Computed values

USi2 (space group No. 141) / GGA-PBEsol / U spin moment 1.43 Bohr magnetons
UO2 (space group No. 225) / r2SCAN+U / U spin moment 1.70 Bohr magnetons [measured: ordered moment = 1.74 μB (for U)]
tetragonal U3Si / rVV10 / U spin moment 0.00 Bohr magnetons